Simulation summary

Calculations on cubic HgF₂ in No. 225 with r2SCAN+D4 yield a bulk modulus of 108 GPa. In the lab, HgF2 (Fm-3m) shows a bulk modulus of 94.4 GPa (powder, high-pressure X-ray diffraction). Calculations on cubic BaPtP in No. 198 with vdW-DF-C09 yield a density of states within about 0.4 eV of the Fermi level of 0.398 states/eV per atom. With DFT-PBEsol, we obtain for tetragonal Hf₂Zn in No. 139 a formation energy of -0.18 eV per atom. Calculations on orthorhombic Pb₃HfNb₂O₉ in No. 65 (under uniaxial strain of +2% in the [010] direction) with DFT-PBE yield a volume of 13.9 Å³ per atom. With DFT-PBEsol, we obtain for cubic Co₃Au in No. 221 (remark: doubtful) an elastic constant C12 of 164.7 GPa. Calculations on ScCu2GaO4 in P-3m1 (at 12 GPa) with GW (G0W0 from PBE) yield a calculated band gap of 2.57 eV. Calculations on tetragonal Cs₂PbCdBr₆ in No. 123 with PET-OMat-S (machine-learned potential) yield a lowest optical phonon at the zone centre (negative if imaginary) of -26.36 cm⁻¹. With DFT-PBE, we obtain for tetragonal PbCaSn₂O₆ in No. 123 (under 8 GPa pressure) a change in volume of -4.750 %.